DFT results

HSE06 run on rutile SnO₂ in No. 136 finished: theoretical band gap E_g = 2.71 eV [lab value: band gap 3.6 eV (300 K, optical)]
TPSS run on Zn2HfGeO6 in R3 finished: theoretical band gap E_g = 2.89 eV
HSE06@PBE run on ordered Mg₀.₅Cd₀.₅SnO₃ in No. 146, (0001) in-plane biaxial strain of -1% finished: theoretical band gap E_g = 3.44 eV
r2SCAN run on TiTaV₂C₄ in No. 13 finished: theoretical band gap E_g = 0.00 eV